Simulation summary

HfN (space group P63mc) by GGA-PBE => cell volume per atom 14.7 Å3/atom [experiment: HfN (Fm-3m): volume = 11.53 Å³/atom (diffraction)]
Zr3TiN2 (space group Imma), Ima2-ordered by GGA-PBE => cell volume per atom 15.2 Å3/atom
Zn3S2Se (space group P3m1), -1% biaxial strain in the (0001) plane by Stillinger-Weber (force field) => cell volume per atom 20.6 Å3/atom
GaIn3As4 (space group R3m) by LDA => cell volume per atom 26.6 Å3/atom